Task: estimate the HSE06@PBE result for YAl2N3 (Cmc21, no. 36) (+1% uniaxial strain along [010]).
Answer: computed smallest direct gap 3.741 eV

Q: What does HSE03 give for α-GeTe (R3m, no. 160) (+0.8% biaxial strain in the (11-20) plane)?
A: The computed smallest direct gap is 0.751 eV.

Q: What does DFT (PBEsol) give for a 2D sheet of GaS (+3% biaxial strain in its plane)?
A: The computed smallest direct gap is 1.785 eV.

Task: estimate the PBE0@PBE result for MgGeO3 (P4mm, no. 99) (at 1.5 GPa).
Answer: computed smallest direct gap 4.902 eV
Measurements on MgGeO3 (Pbca) at ambient pressure find an optical gap of 5.68 eV (polycrystal, 295 K, diffuse reflectance).

Task: estimate the DFT (PBEsol) result for ZrS2 (Pca21, no. 29).
Answer: computed smallest direct gap 1.119 eV

Task: estimate the DFT (PBEsol) result for ordered Ga1.5Al0.5O3 (Cm, no. 8) (+3.6% uniaxial strain along [100], other dimensions held).
Answer: computed smallest direct gap 2.396 eV
When Ga1.5Al0.5O3 (alloy, monoclinic beta, C2/m) is measured, the band gap is 5.15 eV (film, XPS energy loss onset).

Task: estimate the DFT (PBE) result for ordered Cd0.25Zn0.75O (P3m1, no. 156).
Answer: computed smallest direct gap 0.215 eV
Measurements on Cd0.25Zn0.75O (alloy, P63mc) find a band gap of 2.46 eV (film, near-band-edge luminescence).

Task: estimate the DFT (PBE) result for cubic PbTiO3 (at 8 GPa).
Answer: computed smallest direct gap 1.617 eV

Q: What does r2SCAN meta-GGA give for GeSi2N4 (Pm, no. 6)?
A: The computed smallest direct gap is 4.142 eV.

Task: estimate the revPBE result for Ba3HfTi2O9 (Amm2, no. 38).
Answer: computed smallest direct gap 2.354 eV

Task: estimate the HSE03 result for ordered PbZr0.5Ti0.5O3 (Amm2, no. 38).
Answer: computed smallest direct gap 3.092 eV

Task: estimate the HSE06 hybrid DFT result for ordered Sn0.5Ge1.5SiN4 (Pm, no. 6) (+4.5% shear strain between [001] and [010]).
Answer: computed smallest direct gap 3.710 eV

Q: What does DFT-LDA give for AgLiTaNbO6 (R3, no. 146)?
A: The computed smallest direct gap is 2.519 eV.

Task: estimate the rVV10 result for SnCdO2 (Cm, no. 8).
Answer: computed smallest direct gap 1.563 eV

Q: What does HSE06@PBE give for ZrSnGe4Si2O16 (Cm)?
A: The computed smallest direct gap is 3.998 eV.

Q: What does PBE0@PBE give for BaBiO2Cl (Cmcm)?
A: The computed smallest direct gap is 5.256 eV.
Experiment gives it a band gap of 3.71 eV (powder, UV-vis diffuse reflectance).

Q: What does HSE06 hybrid DFT give for PbZnS2 (R-3m, no. 166)?
A: The computed smallest direct gap is 1.589 eV.

Task: estimate the HSE06 hybrid DFT result for CdZrCSe (P3m1, no. 156).
Answer: computed smallest direct gap 1.752 eV

Q: What does AM05 give for cubic ZrO2 (Fm-3m, no. 225)?
A: The computed smallest direct gap is 3.690 eV.
Experimentally, ZrO2 (monoclinic, P21/c) has a smallest direct gap of 5.3 eV (electron energy loss spectroscopy).

Q: What does HSE06@PBE give for ZnS (P3m1, no. 156)?
A: The computed smallest direct gap is 3.426 eV.
In experiments on ZnS (β, F-43m), the band gap is 3.6 eV (0 K).

Task: estimate the HSEsol result for ordered W0.5Mo0.5Se1.75Te0.25 (P3m1, no. 156).
Answer: computed smallest direct gap 1.367 eV

Q: What does HSE06 hybrid DFT give for ordered Ga0.25Al0.75N (P3m1, no. 156)?
A: The computed smallest direct gap is 4.512 eV.
Experimentally, Ga0.25Al0.75N (alloy, wurtzite, P63mc) has a band gap of 5.25 eV (film, 300 K, deep-UV photoluminescence).

Q: What does r2SCANh give for ScInAlN3 (P3m1, no. 156) (+0.5% biaxial strain in the (0001) plane)?
A: The computed smallest direct gap is 3.508 eV.

Q: What does WC give for Sc2AlN3 (P-3m1)?
A: The computed smallest direct gap is 1.774 eV.